{"compound": "Ag2CdGeSeTe3", "space_group": "Cm", "system": "(010) surface, 8.8 Å film", "method": "PBEsol", "calculated band gap [eV]": 0.80}
{"compound": "Mg2AgGeTe4", "space_group": "I-42m", "system": "Ga substituting for Ge, 1 in 5", "method": "r²SCAN+SOC", "D(E) averaged from about 0.4 eV below to about 0.4 eV above EF [states/eV per atom]": 0.249}
{"compound": "intermetallic RuCo6", "space_group": "R-3", "system": "(10-11) slab, 4.1 Å thick", "method": "PBEsol", "work function φ [eV]": 4.46}
{"compound": "calcium mercury oxide (CaHgO2)", "space_group": "P6_3/mmc", "system": "(11-20) slab, 8.9 Å thick", "method": "SOGGA", "IP [eV]": 4.57}
{"compound": "SbSeCl", "system": "I incorporated on the Cl sublattice in a sheet, 1/12 substitution", "method": "rVV10", "calculated widest gap in the density of states around EF [eV]": 1.201, "calculated gap between the highest occupied and lowest unoccupied levels [eV]": 1.201}
{"compound": "yttrium copper silicide (YCu2Si2)", "system": "film, in (100) orientation,, approximately 8 Å thick", "method": "HSE06", "calculated band gap [eV]": 0.00}
{"compound": "SrY2O4", "space_group": "Cmcm", "method": "HSE12s", "calculated widest gap in the density of states around EF [eV]": 4.964, "calculated gap between the highest occupied and lowest unoccupied levels [eV]": 4.964, "measured": "SrY2O4 (Pnma): band gap 6.1 eV (vacuum-ultraviolet reflectance)"}
{"compound": "β-barium hexafluorozirconate", "system": "(110) slab, 12.6 Å thick", "method": "BEEF-vdW", "EA [eV]": 2.24}
{"compound": "ordered Sb2SSe0.5Te1.5", "space_group": "Cm", "method": "r²SCAN+D3(BJ)", "E_f [eV/atom]": -0.19}
{"compound": "zirconium aluminum nitride (Zr4AlN2)", "space_group": "Cmcm", "method": "BEEF-vdW", "D(E) averaged from about 0.4 eV below to about 0.4 eV above EF [states/eV per atom]": 0.423}
{"compound": "ordered Mg0.4Zn0.6S0.2Te0.8", "space_group": "R3m", "system": "(11-20) slab, 4.3 Å thick", "method": "PBEsol", "EA [eV]": 3.01}
{"compound": "ZrVMo2N4", "space_group": "P2/m", "method": "HSE06", "calculated band gap [eV]": 0.00}
{"compound": "LiNbO3-type zinc metagermanate", "space_group": "R3c", "system": "Co incorporated on the Zn sublattice, 1/8 substitution", "method": "HSE06", "calculated widest gap in the density of states around EF [eV]": 2.814, "calculated gap between the highest occupied and lowest unoccupied levels [eV]": 2.814, "total spin moment ms of the cell [μ_B]": 3, "maximum spin magnetic moment on a single atom [μ_B]": 2.652}
{"compound": "Ni4Zn", "space_group": "R-3m", "system": "neutral Zn vacancy, 35-atom cell", "method": "r2SCAN", "D(E) averaged from about 0.4 eV below to about 0.4 eV above EF [states/eV per atom]": 1.035, "spin polarisation in the vicinity of the Fermi level [%]": -65.35, "total spin moment ms of the cell [μ_B]": 17.38, "maximum spin magnetic moment on a single atom [μ_B]": 0.801}
{"compound": "NbO", "space_group": "Pm-3m", "system": "Ce substituting for Nb, 1 in 12", "method": "r2SCAN", "D(E) averaged from about 0.4 eV below to about 0.4 eV above EF [states/eV per atom]": 0.464}
{"compound": "LaNi4Zn2", "space_group": "I4/mmm", "system": "(100) surface, 9.3 Å film", "method": "MACE-MPA-0 (machine-learned potential)", "γ_surf [J m-2]": 1.36}